First-principles data

PET-MAD-S 1.6 (machine-learned potential) gives ferroelectric orthorhombic hafnium oxide (ε_[100] = +2%, uniaxial) a volume of 11.3 Å³/atom. Experiment gives unstrained HfO2 (P21/c) a volume of 11.53 Å³/atom (diffraction).

MACE-MPA-0 (machine-learned potential) predicts that SrAg2 [Fd-3m] has a volume of 25.2 Å³/atom. In experiments on SrAg2 (Imma), the volume is 25.57 Å³/atom (diffraction).

SevenNet-l3i5 (machine-learned potential) gives CoAg [Cmmm] a volume of 14.5 Å³/atom.

SevenNet-0 (machine-learned potential) predicts that Nb4Co7Cu [P2/m] (ε_[001] = +1%, uniaxial) has a volume of 12.9 Å³/atom.

MACE-MPA-0 (machine-learned potential) gives MoNb3O8 [Cm] (pressurized to 6 GPa) a volume of 13.7 Å³/atom.

PBEsol gives Pb3SSe2 [C2/m] (+3.6% isotropic strain within the (001) plane) (remark: doubtful: it relaxed to a cell whose proportions differ from the given one's by over 8%) a volume of 28.3 Å³/atom.

SevenNet-l3i5 (machine-learned potential) gives Rb4AgFeF8 [C2/m] (remark: not the ground state) a volume of 19.8 Å³/atom.

PBE predicts that HfMoO5 [Pmn21] (ε_[010] = +1.2%, uniaxial) has a volume of 14.6 Å³/atom.

SevenNet-0 (machine-learned potential) predicts that SnSi5C3Ge3 [P3m1] (remark: doubtful: it relaxed to a cell whose proportions differ from the given one's by over 8%) has a volume of 16.3 Å³/atom.

PBEsol gives BaMoS4 [I41/a] a volume of 27.3 Å³/atom.

PET-OMat-S (machine-learned potential) gives 21R-silicon carbide (+0.8% isotropic strain within the (0001) plane) a volume of 10.6 Å³/atom. In the lab, unstrained SiC (P3m1) shows a volume of 10.35 Å³/atom (diffraction).

PET-OMAD-S (machine-learned potential) gives SnWO5 [Pm] a volume of 13.6 Å³/atom.

PET-OMat-S (machine-learned potential) predicts that titanium trialuminide [Cmmm] has a volume of 16.3 Å³/atom.

PET-MAD-S 1.6 (machine-learned potential) gives Zn3S2Se [P3m1] a volume of 20.6 Å³/atom.

MACE-MPA-0 (machine-learned potential) predicts that CuCd4Sb3 [P-6m2] (pressurized to 1 GPa) has a volume of 25.1 Å³/atom.

MACE-MPA-0 (machine-learned potential) predicts that La2Mn3Ir3Ge4 [P2/m] has a volume of 17.7 Å³/atom.

PW91 predicts that TaSbO5 [I4mm] has a volume of 19.2 Å³/atom.

PET-OMat-S (machine-learned potential) gives CsRbCa2Cl6 [P4/mmm] a volume of 32.3 Å³/atom.

rSCAN predicts that CoNiAl2 [P4/mmm] (pressurized to 1.5 GPa) has a volume of 11.4 Å³/atom.

GFN1-xTB (tight binding) gives rhombohedral graphite (C) [R-3m] a volume of 8.6 Å³/atom. When C (R-3m) is measured, the volume is 8.74 Å³/atom (diffraction).

r²SCAN predicts that Sn2Zr2CGe3 [R3m] has a volume of 24.8 Å³/atom.

r2SCAN+rVV10 gives ZrPdS4 [P2/m] a volume of 20.6 Å³/atom.

PBEsol predicts that Na2HCl [R-3m] (-2.4% biaxial strain in the (0001) plane) has a volume of 17.7 Å³/atom.

PBEsol gives scandium nitride [P-6m2] a volume of 11.5 Å³/atom. Experimentally, ScN (Fm-3m) has a volume of 10.94 Å³/atom (diffraction).